First-principles data

* trigonal Zn₄HgCdSe₆ [P3m1]: DFT-HSE06 calculated energy band gap 1.16 eV
* cubic InY₃N [Pm3̄m], +2.25% biaxial strain in the (001) plane, other dimensions held: DFT-HSE06 calculated energy band gap 0.00 eV
* tetragonal SnSi₂CGe₂ [I4̄m2]: DFT-HSE06 calculated energy band gap 0.00 eV
* WAlO4 [C2/m], +2% biaxial strain in the (001) plane, other dimensions held: DFT-PBEsol calculated energy band gap 1.04 eV
* orthorhombic CdHg₃SeTe₃ [Pmm2], on the lattice of Hg3ZnSeTe3: DFT-r2SCAN calculated energy band gap 0.00 eV
* orthorhombic AlKSeTe [I2₁2₁2₁], on the lattice of AgAlSeTe: DFT-PBEsol calculated energy band gap 1.71 eV
* orthorhombic Hf₂PbSrS₆ [Imm2]: DFT-HSE06 calculated energy band gap 1.97 eV
* trigonal Zn₅MgS₅Se [P3m1], on the lattice of CdZn5S5Se: LAK calculated energy band gap 2.55 eV
* rock-salt indium monophosphide: TM calculated energy band gap 0.00 eV [lab value: InP (phase not stated): band gap 1.35 eV (p-type layer)]
* ScInN2 [R3m], +1.5% uniaxial strain along [0001], other dimensions held: TASK calculated energy band gap 2.06 eV
* cubic IrTaSi [F4̄3m], -2.25% biaxial strain in the (001) plane, other dimensions held: BLYP calculated energy band gap 0.68 eV
* trigonal SnCdSe [P3m1]: HISS calculated energy band gap 0.00 eV
* ZnGeN2 [I-42d], +1% biaxial strain in the (001) plane, other dimensions held: GLLB-SC calculated energy band gap 2.58 eV [lab value: unstrained ZnGeN2 (Pna21): band gap 3.2 eV (powder, diffuse reflectance at room temperature)]
* rhombohedral Mg₂KBO₃Cl₂ [R32]: DFT-HSE06 calculated energy band gap 6.42 eV
* monoclinic NbTaPdS₄Se₂ [Cm]: HSE06+D3(BJ) calculated energy band gap 0.00 eV
* rhombohedral magnesium metasilicate (MgSiO₃) [R32]: evGW@r²SCAN calculated energy band gap 9.03 eV [lab value: MgSiO3 (enstatite, Pbca): band gap 8.8 eV (300 K, normal-incidence specular reflectance)]